Calculated properties

Hf₂Sn₂PtSe₁₀, As_{Se} (site 3 of 10) in a sheet, dopant: As, 5% by HSE06 hybrid DFT → computed widest gap near the Fermi level 0.998 eV, computed gap between filled and empty levels 0.000 eV, largest spin moment on one atom 0.156 μB
ordered In₀.₈Ga₀.₂As₀.₈Sb₀.₂ (Imm2) by PBE0 → computed widest gap near the Fermi level 0.642 eV, computed gap between filled and empty levels 0.642 eV
TiSn₃S₈ (R3̄m) by PBE0 → computed widest gap near the Fermi level 2.125 eV, computed gap between filled and empty levels 2.125 eV
CdZn3S3Te (Cm), neutral Cd interstitial, 32-atom cell by DSH → computed widest gap near the Fermi level 1.390 eV, computed gap between filled and empty levels 1.390 eV
Pb₅SnS₄Se₂ (Pm) by HSE06 hybrid DFT → computed widest gap near the Fermi level 0.691 eV, computed gap between filled and empty levels 0.691 eV
ordered ZnS₀.₂₅Se₀.₇₅ (P4̄3m), Znᵢ⁰, simulation box of 32 atoms by HSE06 hybrid DFT → computed widest gap near the Fermi level 1.617 eV, computed gap between filled and empty levels 0.294 eV
CsRbAuP (Amm2) by evGW0@r²SCAN → computed widest gap near the Fermi level 1.454 eV, computed gap between filled and empty levels 1.454 eV
Sr₂TlInI₆ (R3), Iᵢ⁰, simulation box of 30 atoms by DFT (PBEsol) → computed widest gap near the Fermi level 2.301 eV, computed gap between filled and empty levels 0.064 eV
Cu₂ZnSnS₄ (I4̄2m), P_{Cu}, site fraction 1/8 by HSE06 hybrid DFT → computed widest gap near the Fermi level 0.387 eV, computed gap between filled and empty levels 0.387 eV
tetragonal AgGaS₂, Pt_{Ga}, site fraction 1/8 by r2SCAN meta-GGA → computed widest gap near the Fermi level 0.405 eV, computed gap between filled and empty levels 0.109 eV; vs measured: undoped AgGaS2 (I-42d): band gap 2.73 eV (direct)
ordered Sb₂S₀.₅Se₁.₅Te (Cm) by r²SCAN+D3(BJ) → computed widest gap near the Fermi level 0.476 eV, computed gap between filled and empty levels 0.476 eV
ordered In₀.₆Ga₀.₄P₀.₆Sb₀.₄ (Cm), Zn_{Ga} (next to 2 P and 2 Sb), site fraction 1/6 by r2SCAN meta-GGA → computed widest gap near the Fermi level 0.227 eV, computed gap between filled and empty levels 0.000 eV
gamma-Si₃N₄ (Fd3̄m), Nb_{Si} (6-fold site), dopant: Nb, 16.7% by WC (remark: doubtful: the moment doesn't fit the electron count, so bands are partly filled on this k-mesh) → computed widest gap near the Fermi level 0.637 eV, computed gap between filled and empty levels 0.000 eV; vs measured: undoped Si3N4 (Fd-3m): band gap 5.05 eV
ordered In₀.₅Al₀.₅P₀.₅Sb₀.₅ (Pmm2) by HSE06 hybrid DFT → computed widest gap near the Fermi level 0.842 eV, computed gap between filled and empty levels 0.842 eV
Pb2CoWO6 (C2/m) by r²SCAN+rVV10 (remark: not the ground state) → computed widest gap near the Fermi level 0.457 eV, computed gap between filled and empty levels 0.457 eV
Ga₃VO₇ (R3m) by WC → computed widest gap near the Fermi level 3.276 eV, computed gap between filled and empty levels 3.276 eV
Ca₃SiO (Imma) by TASK → computed widest gap near the Fermi level 0.787 eV, computed gap between filled and empty levels 0.787 eV; vs measured: band gap 0.87 eV (powder, diffuse reflectance)
NaCa₃RuO₆ (R3̄c) by HSE06 hybrid DFT (remark: not the ground state) → computed widest gap near the Fermi level 2.448 eV, computed gap between filled and empty levels 2.448 eV, largest spin moment on one atom 1.835 μB
MgAl₂O₄ (Cmcm), Cd_{Al}, site fraction 1/20 by HLE17 → computed widest gap near the Fermi level 5.193 eV, computed gap between filled and empty levels 0.401 eV
TlCuHfS₃ (Cmcm), Bi_{Hf}, site fraction 1/6 by AM05 → computed widest gap near the Fermi level 1.049 eV, computed gap between filled and empty levels 0.000 eV
wurtzite-stannite Cu₂ZnGeS₄ (Pmn2₁), Te_{S} (site 2 of 3), site fraction 1/16 by r²SCAN+D3(BJ) → computed widest gap near the Fermi level 0.743 eV, computed gap between filled and empty levels 0.743 eV; vs measured: undoped Cu2ZnGeS4 (orthorhombic, Pmn21): band gap 2.1 eV
TiSn₃S₆Se₂ (P3m1) by r²SCAN+D3(BJ) → computed widest gap near the Fermi level 0.514 eV, computed gap between filled and empty levels 0.514 eV
LiNbO₂ (P6₃/mmc) by HSE12s → computed widest gap near the Fermi level 2.382 eV, computed gap between filled and empty levels 2.382 eV
ordered Sc₀.₅In₀.₂₅Al₀.₂₅N (P4/mmm) by HSE06 hybrid DFT → computed widest gap near the Fermi level 2.010 eV, computed gap between filled and empty levels 2.010 eV